When L12 Cu₃Pt (biaxially strained by +2% in the (110) plane, cell otherwise fixed) is calculated with vdW-DF (remark: doubtful), the average band velocity magnitude at E_F is 6.010 10⁵ m/s.

We ran AM05 on NiPdCoFe (P2/m) (under biaxial strain of +1% in the (001) plane) and found that its net spin moment is 1.37 Bohr magnetons per atom. Experiment gives unstrained Fe0.25Co0.25Ni0.25Pd0.25 (alloy, Fm-3m) a saturation moment per atom of 1.478 μB (magnetization isotherm at 50 K).

We ran PET-MAD-S 1.6 (machine-learned potential) on Ag2VPO6 (C2/m) (-1% biaxial strain in the (100) plane) and found that its atomic volume is 12.1 Å3/atom. As measured, unstrained Ag2VPO6 (C2/m) has a volume of 12.33 Å³/atom (diffraction).

We ran MS0 on ordered NaSi₀.₇₅Ge₀.₂₅ (Pmm2) (in the Na₄Ga₃Ge lattice) and found that its density of states N(E) averaged over approximately E_F ± 0.2 eV is 0.335 states/eV per atom.

We ran PET-OMat-S (machine-learned potential) on Y2Co2CIn2 (C2/m) and found that its bulk modulus K is 81 GPa.

We ran AM05 on W₂V₂C₃ (C2/m) (in the V₂Cr₂C₃ lattice) and found that its calculated band gap is 0.00 eV.

When AlAg₂Ca₃ (P4/mmm) is calculated with r²SCAN, the density of states N(E) averaged over approximately E_F ± 0.2 eV is 0.621 states/eV per atom.

When Nb₃V₄ (R3̄m) (in the V₄Mo₃ lattice) is calculated with SG4, the density of states N(E) averaged over approximately E_F ± 0.2 eV is 1.545 states/eV per atom.

We ran PBEsol on HgMn₅S₄Se₂ (P3m1) and found that its net spin moment is 2.05 Bohr magnetons per atom.

We ran HSE06 on AlIn₅N₃Sb₃ (P3m1) and found that its calculated band gap is 0.00 eV.

We ran HSE06+D3(BJ) on Bi₄CaSrO₈ (Cm) and found that its photon energy at which the absorption coefficient reaches 10 μm⁻¹ is 4.102 eV, its reflectance at 589 nm is 14.52 %, its refractive index n (λ = 589 nm) is 2.231, its extinction coefficient κ (λ = 589 nm) is 0.000, its refractive index n (λ = 193 nm) is 2.239 and its extinction coefficient κ (λ = 193 nm) is 1.191.

We ran LAK on ordered Hf₀.₇₅Zr₀.₂₅N (Pm3̄m) and found that its heat of formation is -1.81 eV per atom.

We ran PBEsol on Ni₂Co₂Fe (R3m) (biaxially strained by +1.5% in the (0001) plane, cell otherwise fixed) and found that its net spin moment is 1.42 Bohr magnetons per atom.

When ZnCd₂MgTe₄ (P3m1) is calculated with PET-OMAD-S (machine-learned potential), the Hill shear modulus is 14.29 GPa, the Hill-averaged Young's modulus is 38.32 GPa, the elastic constant C11 is 59.50 GPa, the elastic constant C12 is 33.18 GPa, the elastic constant C13 is 25.51 GPa and the elastic constant C33 is 74.44 GPa.

When Ca₄Sb₂S (I4̄2d) (under biaxial strain of -0.5% in the (001) plane) is calculated with HSE06, the calculated E_g^dir is 1.694 eV, the energy relative to the unstrained structure is 0.500 meV/atom and the direction-averaged in-plane stress σ_ip (positive for tension) is -0.500 GPa.

When KAlTe2 (P42/m) (+3% biaxial strain in the (001) plane) is calculated with HSE06, the cell length a is 8.149 Å, the unit-cell parameter c is 6.330 Å, the density is 2.538 g/cm³, the mean nearest-neighbour distance is 2.852 Å, the shortest K–neighbor distance in the first coordination shell is 3.539 Å and the maximum distance from K to its first-shell neighbors is 4.371 Å.

When Zr2Ti2CN3 (R3m) is calculated with PBEsol+DMFT, the largest long-lived d-shell local moment in the paramagnetic state is 0.114 μ_B, the largest instantaneous d-shell magnetic moment is 1.441 μ_B and the mass enhancement m*/m is 1.105.

We ran MACE-MPA-0 (machine-learned potential) on HgCd₃SeS₃ (Imm2) and found that its atomic volume is 27.4 Å3/atom.

We ran r²SCAN on ordered NiS₀.₅Se₀.₅ (P4̄m2) (in the Pt₂SSe lattice) (remark: doubtful) and found that its maximum spin magnetic moment on a single atom is 0.428 μ_B.

When BiZnSrF (P4/nmm) (under biaxial strain of +0.5% in the (001) plane) is calculated with N12, the energy relative to the unstrained structure is 0.198 meV/atom and the direction-averaged in-plane stress σ_ip (positive for tension) is 0.409 GPa.

We ran LAK on ScYC₃N₆ (Cm) and found that its median energy of optical excitations is 6.940 eV.

When LaPdCuCd (R3m) (on the lattice of LaPdCuZn) is calculated with HISS+SOC, the calculated band gap is 0.00 eV.

When HgPbS (P3m1) is calculated with r2SCAN+rVV10, the heat of formation is -0.34 eV per atom.

We ran OFR2 on Al₄Cu₃Pt (Im3̄m) and found that its density of states N(E) averaged over approximately E_F ± 0.2 eV is 0.203 states/eV per atom.

When vacancy-ordered double perovskite Rb₂SeBr₆ (Fm3̄m) is calculated with r²SCAN, the atomic volume is 33.3 Å3/atom.

When InPd₅Zr₄ (P4/mmm) is calculated with r²SCAN, the atomic volume is 18.5 Å3/atom.

When RbIBr₆ (R3̄m) is calculated with PBEsol (remark: doubtful: two programs disagree under PBEsol), the reflectance at 589 nm is 63.57 % and the extinction coefficient κ (λ = 589 nm) is 2.765.

When C7H5P (Pc) is calculated with LDA (remark: doubtful), the harmonic mean of the directional hole effective masses is 3.276 m0.

When Pt₂Nb (Fd3̄m) (in the NbNi₂ lattice) is calculated with revTPSS, the density of states N(E) averaged over approximately E_F ± 0.2 eV is 0.772 states/eV per atom.

We ran LDA on PF3 (P63) (at 4 GPa) and found that its conduction-band effective mass is 1.64 m0.

When AlAsSiS (P3m1) (under biaxial strain of -1% in the (0001) plane) is calculated with rev-vdW-DF2, the conduction-band effective mass is 0.49 m0.

When Au₈Ge (I4/mmm) is calculated with HSE06, the atomic volume is 17.6 Å3/atom.